First-principles data

MnP-type NiSi (Pnma) by DFT (PBEsol) → density of states within about 0.2 eV of the Fermi level 0.288 states/eV per atom
Cd2TiSnO6 (R3, No. 146) by MACE-MPA-0+D3(BJ) (machine-learned potential) → energy of formation -2.04 eV per atom
Bi2Te3 (R-3m) by r²SCAN+D4 → energy of formation -0.28 eV per atom [lab value: formation enthalpy -78.24 kJ/mol, or -0.1622 eV/atom (298 K)]
K3SbS4 (001) (I-43m, No. 217), d_slab = 19.2 Å by DFT (PBEsol) → surface energy 0.25 J/m²
NbWMo2S8 (P1), neutral S vacancy (site 1 of 8), 24-atom cell, from the pure elements by PBE+D3(BJ) (remark: doubtful: it relaxed to a cell whose proportions differ from the given one's by over 8%) → defect formation energy 3.63 eV
Ni2In3 (P-3m1) by DFT (LDA) → energy of formation -0.24 eV per atom [lab value: formation enthalpy -104 kJ/mol (at 298 K)]
Sc2GaN3 (001) (I4/mmm, No. 139), d_slab = 6.6 Å by PW91 (remark: doubtful: it includes the strain energy of another functional's geometry) → surface energy 0.89 J/m²
MnBi, (10-10) surface slab, approximately 11 Å thick, with As on the outermost Bi sites by DFT (r2SCAN) → density of states within about 0.2 eV of the Fermi level 0.394 states/eV per atom, spin polarisation near the Fermi level -2.64 %, largest spin moment on one atom 3.902 μB
wurtzite CdS (P63mc, No. 186), Br substituting for S, 1/18 substitution by PBE+D3(BJ) → theoretical widest gap near the Fermi level 1.045 eV, theoretical gap between filled and empty levels 0.000 eV [lab value: undoped CdS (wurtzite, P63mc): band gap 2.42 eV (at Γ)]
NiCoO2 (R-3m, No. 166) by DFT (r2SCAN) → mean Fermi velocity 4.144 10⁵ m/s
Co3Pt2Ni3 (P-4m2), Cu substituting for Ni (next to 4 Co, 4 Ni and 4 Pt), under +0.8% of biaxial strain in the (001) plane, 8.33% Cu by DFT (PBE) → density of states within about 0.4 eV of the Fermi level 1.151 states/eV per atom, spin polarisation near the Fermi level -57.37 %, net spin moment of the cell 31.41 μB, largest spin moment on one atom 1.774 μB
PbSn2SSe2 (P-3m1, No. 164) by DFT (PBE) → volume 28.2 Å³ per atom
YB6 (111) (Pm-3m, No. 221), d_slab = 9.5 Å by DFT (PBE) → work function 4.35 eV [lab value: YB6 (Pm-3m): work function 2.22 eV (extrapolated to 0 K; increases linearly with temperature, thermionic emission)]
PdAuSn8 (C222) by PET-OMat-S (machine-learned potential) → bulk modulus 50 GPa
RuCo2 (0001) (P-3m1, No. 164), d_slab = 6.1 Å by DFT (PBE) (remark: not the ground state) → theoretical band gap 0.00 eV
O1-CoO2 by vdW-DF-cx → theoretical band gap 0.00 eV
orthorhombic GeSe, atomically thin sheet, 1 ML by rVV10 → cleavage energy 0.49 J/m²
TiTaGe2Si2 (100) (C2, No. 5), d_slab = 10.6 Å by DFT (r2SCAN) → surface energy 1.79 J/m²
Hf2ZrS4Se2 (C2/m, No. 12) by MACE-MPA-0+D3(BJ) (machine-learned potential) → volume 22.5 Å³ per atom
SnSi2GeO8 (C2, No. 5) by DFT (PBEsol) → mean electron mass 0.60 electron masses
CrN (I4/mmm, No. 139) by LAK → largest spin moment on one atom 2.659 μB [lab value: CrN (phase not stated): ordered moment 2.4 μB (for Cr, 77 K)]
ScIn2AlN4 (P-42m, No. 111), Cd substituting for In, 12.5% Cd doping by DFT (PBE) → net spin moment of the cell 1 μB, largest spin moment on one atom 0.119 μB
Al3Ga2P4Sb (Cm, No. 8) by DFT (PBE) → mean distance from Ga to its 4 nearest neighbours 2.438 Å, mean distance from Al to its 4 nearest neighbours 2.454 Å
Al4P2AsSb (Pm) by PET-OMat-S+D3(BJ) (machine-learned potential) → shear modulus (Hill average) 35.66 GPa, Young's modulus (Hill average) 91.89 GPa, highest zone-centre vibration of the computed cell 422.8 cm⁻¹, Poisson's ratio (Hill average) 0.288, Vickers hardness (empirical estimate) 5.384 GPa, longitudinal speed of sound in a polycrystal 6.010 km/s
ordered Ge0.25Si0.75 (R3m, No. 160), neutral Si vacancy (next to 3 Ge and 1 Si), 28-atom host supercell by DFT (PBEsol) → mean outward shift of the defect site's first shell of neighbours -0.305 Å, largest shift of a host atom 0.370 Å
Hg2Zn2S3Se (P3m1, No. 156) by DFT (PBE) → volume 24.3 Å³ per atom
IrCo (R-3m), neutral Co-on-Ir antisite, under -1.5% of biaxial strain in the (0001) plane ({111} on the underlying cubic axes), 32-atom cell by PW91 (remark: not the ground state) → density of states within about 0.4 eV of the Fermi level 1.350 states/eV per atom, spin polarisation near the Fermi level -20.29 %, net spin moment of the cell 30.69 μB, largest spin moment on one atom 1.674 μB
Zr4CN3 (010) (C2/m, No. 12), d_slab = 4.9 Å by DFT (PBEsol) → theoretical band gap 0.00 eV
TiMo (100) (Cmmm, No. 65), d_slab = 14.3 Å by EAM (force field) → surface energy 2.01 J/m²
Bi2NbVO8 (I-4m2, No. 119) by DFT (r2SCAN) → volume 15.0 Å³ per atom
SnCuO2 (P4mm, No. 99) by r²SCAN+rVV10 (remark: doubtful: it relaxed to a cell whose proportions differ from the given one's by over 8%) → volume 15.7 Å³ per atom
YSc4N5 (C2/m, No. 12) by rev-vdW-DF2 → theoretical band gap 0.00 eV